Computed values

formula & symmetry & system & theory & remark & result & experiment \\
\hline
InSb & - & - & HSE06 & - & calculated band gap 0.3 eV & band gap 0.17 eV (zincblende, 300 K) \\
AlLuO$_3$ & P3m1 & - & r2SCAN & doubtful: it includes the strain energy of another functional's geometry & E$_f$ -3.3 eV atom⁻¹ & - \\
HfGeSiN4 & Cm & - & optB88-vdW & - & average volume per atom 11 Å³ per atom & - \\
PbS$_2$Zn & P4mm & at a pressure of 4 GPa & rev-vdW-DF2 & - & average volume per atom 21 Å³ per atom & - \\
BMn$_6$NZn$_2$ & P4/mmm & - & PBE & - & DOS near E$_F$ (about ±0.2 eV) 0.643 states/eV per atom; spin polarization around the Fermi energy -29.67 %; largest atomic spin magnetic moment 2.223 Bohr magnetons & - \\
B$_8$N$_7$P & Pm & uniaxial strain ∥ [010]: -0.8% & PBE & - & calculated lowest direct band-gap energy E$_{dir}$ 0.383 eV & - \\
ferroelectric orthorhombic HfO$_2$ & - & - & PBE & - & average volume per atom 11 Å³ per atom & HfO2 (P21/c): volume 11.53 Å³/atom (diffraction) \\
L10 IrV & - & - & PW91 & - & calculated band gap 0.0 eV & - \\
C$_2$FeN$_2$O$_2$ & C2/m & - & rev-vdW-DF2 & - & crystallographic density D$_x$ 2.735 g/cm³; nearest-neighbor distance averaged over all atoms 1.308 Å; lattice parameter a 10.04 Å; b-axis length 3.239 Å; cell parameter along the c axis 5.645 Å; interaxial angle β in the conventional cell 112.3 degrees & - \\
Cd4Zn2S5Te & P3m1 & at 0.5 GPa & PBE & - & volume change -0.922 % & - \\
V3Sn & P63/mmc & on the lattice of Ti3Sn & PBEsol & - & DOS near E$_F$ (about ±0.2 eV) 1.439 states/eV per atom & - \\
MgPbSSe & P3m1 & - & PBE & - & average volume per atom 31 Å³ per atom & - \\
Ta2NbCo9 & P-3m1 & +2% biaxial strain in the (10-10) plane & PET-MAD-S 1.6 (machine-learned potential) & - & average volume per atom 12 Å³ per atom & - \\
AlCaLaO$_4$ & I4mm & under biaxial strain of +2% in the (110) plane & PBE & - & average volume per atom 13 Å³ per atom & - \\
double perovskite AgBr$_6$Cs$_2$In & - & - & SevenNet-0 (machine-learned potential) & without LO-TO splitting & highest optical phonon frequency at Γ 156 1/cm & - \\
PtS$_4$Zr & - & 2D sheet, cell parameters taken from HfZrS$_4$ & r2SCAN+rVV10 & - & valence band maximum below the vacuum level 6.6 eV & - \\